r²SCAN gives anatase (titania) a calculated smallest direct gap of 2.904 eV. Measurements on it find a smallest direct gap of 3.5 eV (anatase).
GW (G0W0 from PBE) gives Ga2TeSe (P-6m2, hexagonal) (at a pressure of 2 GPa) (remark: doubtful: the step to a band edge, which was taken from another method's bands, may not hold here) a calculated smallest direct gap of 0.784 eV. Experimentally, GaTe0.5Se0.5 (alloy, monoclinic, C2/m) has a band gap of 1.8 eV (nanostructure, photoluminescence).
GGA-PBE gives berlinite aluminium phosphate (P3221, trigonal) a calculated smallest direct gap of 5.697 eV.
HSE06@PBE predicts that AuK5As2 (P63/mmc, hexagonal) (biaxially strained by +1.6% in the (10-10) plane, cell otherwise fixed) has a calculated smallest direct gap of 0.937 eV.
HSE gives PbZnSeTe (P3m1, trigonal) a calculated smallest direct gap of 1.655 eV.
HSE06@PBE predicts that YLiO2 (I41/amd, tetragonal) (in the LiInO2 lattice) has a calculated smallest direct gap of 5.984 eV.
r2SCAN+rVV10 predicts that SnZrHf2S8 (P2/m, monoclinic) has a calculated smallest direct gap of 0.937 eV.
PBEsol0 gives Sn2GeSi (R3m, rhombohedral) (at a pressure of 1 GPa) a calculated smallest direct gap of 1.144 eV.
vdW-DF gives Sn3PtS8 (R-3m) a calculated smallest direct gap of 0.968 eV.
GGA-PBEsol predicts that SnSi3C4 (Amm2, orthorhombic) has a calculated smallest direct gap of 1.257 eV.
HSE gives Sb2Se2Te (R3m, rhombohedral) (+2% (0001) biaxial strain) (remark: doubtful: the step to a band edge, which was taken from another method's bands, may not hold here) a calculated smallest direct gap of 0.151 eV.
HSE predicts that TiSn3S8 (R-3m) has a calculated smallest direct gap of 1.337 eV.
HSE gives Bi3Te2Se (P3m1, trigonal) (remark: doubtful: the step to a band edge, which was taken from another method's bands, may not hold here) a calculated smallest direct gap of 0.382 eV.
GGA-PBEsol predicts that KO3Cl phase II (R3m, rhombohedral) has a calculated smallest direct gap of 5.001 eV. In experiments on KO3Cl (P21/m), the band gap is 8.0 eV (reflection and photoemission yield spectra).
HSE06@PBE gives LuYO3 (R32, rhombohedral) (+2% (11-20) biaxial strain) a calculated smallest direct gap of 6.128 eV.
DFT-LDA predicts that a sheet of Mo3S4Se2 (+1% biaxial strain in its plane) has a calculated smallest direct gap of 1.673 eV.
HSE06@PBE gives Al2Ga3InSb6 (Cm, monoclinic) (uniaxially strained by -2.4% along [010], zero transverse strain) a calculated smallest direct gap of 0.873 eV.
PBE0@PBE predicts that Al2Ga3InP6 (P-4m2, tetragonal) (biaxially strained by -3% in the (110) plane, cell otherwise fixed) has a calculated smallest direct gap of 2.535 eV.
GGA-PBEsol predicts that cinnabar mercuric telluride has a calculated smallest direct gap of 0.516 eV. Experiment gives HgTe (zincblende, F-43m) a band gap of 0.0 eV (298 K, zero-gap, direct).
GLLB-SC gives BST50 (Amm2, orthorhombic) (+4.5% (001) biaxial strain) a calculated smallest direct gap of 4.363 eV. Measurements on BaSrTi2O6 (alloy, Pm-3m) find a smallest direct gap of 3.96 eV (film, optical transmittance).
GGA-PBEsol gives Ca3AsPO8 (R3m, rhombohedral) a calculated smallest direct gap of 4.368 eV.
GGA-PBE gives magnesia (Fm-3m, cubic) (+2.4% (001) biaxial strain) a calculated smallest direct gap of 4.152 eV. Measurements on unstrained MgO (rock-salt, Fm-3m) find a band gap of 7.8 eV (approximate).
GGA-PBE predicts that a two-dimensional (2D) nanosheet of gallium(II) selenide has a calculated smallest direct gap of 1.941 eV.
PW91 gives TaAsO5 (Pnma, orthorhombic) (+2.4% shear deformation between [100] and [001]) a calculated smallest direct gap of 2.902 eV.
HSE06@PBE gives LaLuAl2O6 (P4/mmm) a calculated smallest direct gap of 5.424 eV.
DFT-LDA gives In2S3 (I41/amd) a calculated smallest direct gap of 1.049 eV. Experiment gives In2S3 (I41/amd) a smallest direct gap of 2.03 eV (β, 300 K, optical).
PBE0 predicts that Hf2TiSiO8 (Pm, monoclinic) has a calculated smallest direct gap of 4.342 eV.
optB88-vdW gives Mo2SSe3 (Pmn21, orthorhombic) (-0.8% (001) biaxial strain) a calculated smallest direct gap of 1.233 eV.
r²SCAN predicts that TiSc2SiO7 (Cm, monoclinic) has a calculated smallest direct gap of 4.534 eV.
HSE06@PBE gives Al2InN3 (Cmc21, orthorhombic) (+1.5% [001] uniaxial strain) a calculated smallest direct gap of 2.593 eV.
HSE06@PBE predicts that Cs2TlGaI3F3 (R3m) has a calculated smallest direct gap of 1.993 eV.
HSE06@PBE gives monoclinic digallium triselenide (-2.25% (001) biaxial strain) a calculated smallest direct gap of 2.022 eV. Experimentally, unstrained Ga2Se3 (β, Cc) has a band gap of 1.98 eV (300 K, electrical).